DFT results

crystal  space group  method  mean atomic volume [Å³/atom]  experiment
cristobalite-type boron arsenate  I$\bar{4}$, No. 82  DFT-r2SCAN  11.4  volume = 11.26 Å³/atom (diffraction)
ThFeAl  Imma  DFT-r2SCAN  19.5  -
Pr$_{3}$Pd$_{2}$Ge$_{3}$  Cmcm, No. 63  DFT-r2SCAN  23.3  -
C14 WBe2  P63/mmc  DFT-r2SCAN  10.4  -
Ag2InGaTe2Se2  C2  DFT-r2SCAN  29.3  -
Sc$_{3}$CuSi$_{3}$  C2/m, No. 12  DFT-r2SCAN  17.0  -
LiAlSe2 (lithium aluminum selenide)  Pna2_1, orthorhombic  DFT-r2SCAN  23.3  -
Fe7Ga  I4/mmm  DFT-r2SCAN  11.9  -
4H-strontium manganese trioxide  -  PBE0  11.6  volume = 11.64 Å³/atom (diffraction)
CrMoS4  P-6m2  r²SCAN+rVV10  17.7  -
BaNi$_{3}$V$_{2}$O$_{8}$(OH)$_{2}$  R$\bar{3}$m, No. 166  r²SCAN+U  11.6  BaNi3V2O8(OH)2 (C2/m): volume = 11.60 Å³/atom (293 K, diffraction)
C$_{6}$H$_{4}$BO$_{2}$Br  C2/c, No. 15  DFT-r2SCAN  12.7  volume = 12.09 Å³/atom (120 K, diffraction)